DFT results

## PtPdGe2 (010) surface [#11], slab thickness = 5.5 Å
PBE results
DOS near EF (about ±0.2 eV): 0.466 states/eV per atom

## NiPS3 [#12]
LDA results
remark: not the ground state
DOS near EF (about ±0.2 eV): 0.623 states/eV per atom
largest single-site spin moment (m_max): 0.001 μB
measured: ordered moment 1.05 μB (for Ni, by neutron diffraction)

## Rb3Bi (0001) surface [#194], slab thickness = 11.6 Å
LDA results
DOS near EF (about ±0.2 eV): 0.201 states/eV per atom

## ZrSi2-type HfGe2
PBEsol results
DOS near EF (about ±0.2 eV): 0.261 states/eV per atom

## CuPt-ordered InAs0.5Sb0.5
r2SCAN results
DOS near EF (about ±0.2 eV): 0.027 states/eV per atom

## RuPd2NiGe2 (001) surface [#115], slab thickness = 6.4 Å
PBEsol results
DOS near EF (about ±0.2 eV): 1.145 states/eV per atom

## L12 PdPt3
LDA results
DOS near EF (about ±0.2 eV): 1.897 states/eV per atom

## Nb2RuPt (110) surface [#123], slab thickness = 8.1 Å
rev-vdW-DF2 results
DOS near EF (about ±0.2 eV): 0.991 states/eV per atom